crystal; symmetry; measured; method; remark; result
thoria; Fm3̄m; band gap = 5.4 eV (fluorite (cubic), single crystal, spectroscopic ellipsometry); HSE06, corrected for spin-orbit coupling; -; calculated bandgap 6.11 eV
rhombohedral cesium germanium tribromide; R3m; a = 7.905, c = 9.976 Å (powder X-ray diffraction); PBE+D3; -; "lattice parameter along the a axis 7.850 angstrom; lattice parameter c 9.816 angstrom"
Ti₃GeC₂; P6₃/mmc; bulk modulus = 169 GPa (sound velocities); revPBE+D3; -; bulk modulus 197 GPa
Bi₆Cu₃S₁₀I; Pnma; a = 17.476, b = 4.008, c = 27.391 Å (296 K, diffraction, on the paper's own axes); vdW-DF-cx; -; "lattice parameter along the a axis 17.313 angstrom; unit-cell parameter b 3.970 angstrom; lattice parameter c 27.140 angstrom"
Ti₂AlN MAX phase; -; shear modulus = 124 GPa (MAX phase, hexagonal), Young's modulus = 285 GPa (211 MAX phase), Poisson's ratio = 0.238 (ultrasonic pulse echo); optB86b-vdW; -; "rigidity modulus μ of the isotropic aggregate 121 GPa; isotropic Young's modulus 291 GPa; aggregate Poisson's ratio 0.199; elastic constant C11 319 GPa; elastic constant C12 70.9 GPa; elastic constant C13 94.3 GPa"
Heusler Cu₂MnIn; -; -; GGA-PBE; -; ΔH_f 0.09 eV atom⁻¹
BaTm₂ZnO₅; Pnma; -; r2SCAN+D3; of the electrons alone, at long wavelengths; "refr. index 2.05; linear birefringence 0.0173"
antifluorite lithium selenide; Fm3̄m; volume = 18.05 Å³/atom (diffraction); vdW-DF3-opt2; -; average volume per atom 17.7 Å3/atom
GdPt; Pnma; volume = 22.25 Å³/atom (diffraction); r²SCAN; -; average volume per atom 22.6 Å3/atom
Ba2BiInS5; Cmc21; a = 4.253, b = 18.252, c = 12.685 Å (293 K, diffraction, on the paper's own axes); vdW-DF-cx; -; "lattice parameter along the a axis 4.161 angstrom; unit-cell parameter b 18.193 angstrom; lattice parameter c 12.661 angstrom"
monoclinic violet tungsten oxide; -; formation enthalpy = -13800 kJ/mol (monoclinic); revTPSS; -; ΔH_f -2.07 eV atom⁻¹
FeSO4; Pnma; volume = 11.81 Å³/atom (293 K, diffraction); rVV10; -; average volume per atom 12.1 Å3/atom
covellite CuS; P63/mmc; -; GGA-PBEsol; the same as without the splitting, since it is a metal in PBEsol; highest zone-centre mode frequency (LO/TO splitting included) 447 cm-1
C15 TaCo₂; Fd3̄m; -; HSEsol; -; spin moment per Co atom 1.88 Bohr magnetons
Na2ZnGe2Se6; I4/mcm; volume = 25.62 Å³/atom (293 K, diffraction); r2SCAN0; -; average volume per atom 26.4 Å3/atom
potassium iodide; Fm3̄m; zone-centre LO phonon = 139 cm⁻¹ (rock-salt, single crystal, from assignment of second-order Raman spectra); HSE06+D3; -; "highest zone-centre mode frequency (LO/TO splitting included) 149 cm-1; longitudinal optical phonon frequency at the Γ point 149 cm-1"